Computed values

When BaLa5Te8 (I-4) is calculated with r²SCAN+rVV10, the volume is 33.2 Å³ per atom.
We ran r²SCAN+rVV10 on trigonal CsRbTcI₆ (P312) and found that its volume is 50.4 Å³ per atom.
When rhombohedral Ba₂Cu₃RhF₁₂ (R3̄m) is calculated with r2SCAN, the volume is 14.5 Å³ per atom.
When Sr2CuO2Se (P4/mmm) is calculated with r2SCAN, the volume is 17.7 Å³ per atom.
We ran r2SCAN on hexagonal BaGaSi (P6̄m2) and found that its volume is 26.7 Å³ per atom.
When orthorhombic Sr₂LaPd (Cmcm) is calculated with r2SCAN, the volume is 37.9 Å³ per atom.
We ran r2SCAN on tetragonal Y₅Rh₂Pd (I4/mcm) and found that its volume is 24.1 Å³ per atom.
We ran r²SCAN+rVV10 on tetragonal Cs₅PdO₂Se (P4/mmm) and found that its volume is 35.9 Å³ per atom.
When cubic Hf₂FeCo (Fm3̄m) is calculated with r2SCAN, the volume is 15.7 Å³ per atom.
We ran r2SCAN on orthorhombic Y₂Fe₅C₄ (Fmmm) and found that its volume is 11.0 Å³ per atom.
When orthorhombic La₄Ni₂Ag (Cmcm) is calculated with r2SCAN, the volume is 28.2 Å³ per atom.
We ran r2SCAN on trigonal Ra₃CdNb₂O₉ (P3̄m1) and found that its volume is 15.1 Å³ per atom.
We ran r2SCAN on orthorhombic CrMnFe₂ (Immm) and found that its volume is 12.4 Å³ per atom.
When orthorhombic CoRh₆Ga₅ (Immm) is calculated with r2SCAN, the volume is 13.4 Å³ per atom.
We ran r²SCAN+U on elpasolite Rb₂NaFeF₆ and found that its volume is 15.1 Å³ per atom. Experiment gives it a volume of 15.15 Å³/atom (293 K, diffraction).
When monoclinic MgPd₃Sn₂ (C2/m) is calculated with r2SCAN, the volume is 18.8 Å³ per atom.
When NaRh2(P2O7)2 (P-1) is calculated with r2SCAN, the volume is 11.8 Å³ per atom.
When monoclinic NiAl₂TeO₆ (C2/c) is calculated with r²SCAN+U, the volume is 11.4 Å³ per atom.
When orthorhombic La₂Cu₂Zn (Cmmm) is calculated with r2SCAN, the volume is 22.8 Å³ per atom.
When La2GeO4Se (Pbcm) is calculated with r2SCAN, the volume is 16.9 Å³ per atom.
When triclinic dichloroquinacridone (P1̄) is calculated with r²SCAN+rVV10, the volume is 9.9 Å³ per atom. As measured, it has a volume of 10.18 Å³/atom (93 K, diffraction).
We ran r²SCAN+rVV10 on tetragonal TlLaTiO₄ (P4/nmm) and found that its volume is 14.9 Å³ per atom.
We ran r2SCAN on tetragonal Sr₂CuAu₃Ga₄ (P4̄m2) and found that its volume is 20.8 Å³ per atom.
We ran r2SCAN on Y11Si10 (I4/mmm) and found that its volume is 22.7 Å³ per atom.
We ran r2SCAN on Ni7Si2Sb (I4/mmm) and found that its volume is 12.3 Å³ per atom.
When trigonal BaYZn₂Ge₂ (P3̄m1) is calculated with r2SCAN, the volume is 23.6 Å³ per atom.
When trigonal RbPbScCl₆ (P3̄1c) is calculated with r²SCAN+rVV10, the volume is 32.0 Å³ per atom.
When triclinic C₅H₈O₃S (P1̄) is calculated with r²SCAN+rVV10, the volume is 9.0 Å³ per atom. As measured, C5H8O3S (P-1) has a volume of 9.55 Å³/atom (293 K, diffraction).
When monoclinic Ce₂InBr₈ (C2/m) is calculated with r²SCAN+U, the volume is 34.3 Å³ per atom.
We ran r²SCAN+rVV10 on orthorhombic lithium amidoborane (Pbca) and found that its volume is 7.3 Å³ per atom.
When monoclinic Ca₄RhPt (C2/c) is calculated with r2SCAN, the volume is 26.9 Å³ per atom.
We ran r²SCAN+U on triclinic MgV₄O₈F₄ (P1) and found that its volume is 12.4 Å³ per atom.